Na3As-type trirubidium antimonide / HSE06@PBE / theoretical band gap 0.67 eV [experimental value: Rb3Sb (β, Fm-3m): band gap = 1.0 eV]
rock-salt potassium fluoride, -1.5% biaxial strain in the (001) plane / GW (G0W0@PBE) / theoretical band gap 9.91 eV [experimental value: unstrained KF (rocksalt, Fm-3m): band gap = 10.7 eV]
ferroelectric lithium metaniobate (space group R3c) / HSEsol / theoretical band gap 4.95 eV [experimental value: band gap = 3.95 eV (optical absorption)]
tetragonal lead titanium oxide (space group P4mm), at 5 GPa / LDA / theoretical band gap 1.53 eV
tetragonal ScInN$_2$ (space group P$\bar{4}$m2), -1% biaxial strain in the (001) plane / GGA-PBE / theoretical band gap 1.18 eV
anduoite (ruthenium diarsenide), -1.5% biaxial strain in the (100) plane / GW (G0W0@PBEsol) / theoretical band gap 0.78 eV [experimental value: unstrained RuAs2 (Pnnm): optical gap = 0.8 eV (300 K, direct, approximate)]
O3-NaRhO2 (space group R-3m), +3% biaxial strain in the (11-20) plane / GGA-PBE / theoretical band gap 1.04 eV [experimental value: unstrained NaRhO2 (R-3m): band gap = 1.8 eV (298 K, UV-vis diffuse reflectance)]
LaYO3 (space group P-6m2) / LDA+SOC / theoretical band gap 1.67 eV